Task: estimate the HSE06+D3(BJ) result for 2H-SnS<sub>2</sub>.
Answer: theoretical lowest direct bandgap 2.781 eV
Measurements on it find a smallest direct gap of 2.88 eV (optical measurement).

Task: estimate the HSE12 result for Ga2AlP2As [Imm2].
Answer: theoretical lowest direct bandgap 2.781 eV

Task: estimate the rev-vdW-DF2 result for YInSe3 [P21/m].
Answer: theoretical lowest direct bandgap 1.048 eV

Task: estimate the GW (G0W0 from HSE06) result for CaPbSn2Te4 [P2/m].
Answer: theoretical lowest direct bandgap 0.833 eV

Task: estimate the DFT (LDA) result for AgKF<sub>2</sub> [R-3m, no. 166] (remark: doubtful: it relaxed to a cell whose proportions differ from the given one's by over 8%).
Answer: theoretical lowest direct bandgap 3.488 eV

Q: What does MN12-SX give for Bi<sub>2</sub>Be<sub>2</sub>LiK [P-3m1, no. 164]?
A: The theoretical lowest direct bandgap is 0.920 eV.

Q: What does DFT-HSE06 give for ZnBe<sub>3</sub>Se<sub>4</sub> [Amm2, no. 38]?
A: The theoretical lowest direct bandgap is 3.344 eV.

Q: What does DD-RSH-CAM give for Zr<sub>3</sub>S<sub>2</sub>Se<sub>4</sub> [R3, no. 146] (under uniaxial strain of +2% in the [0001] direction)?
A: The theoretical lowest direct bandgap is 1.928 eV.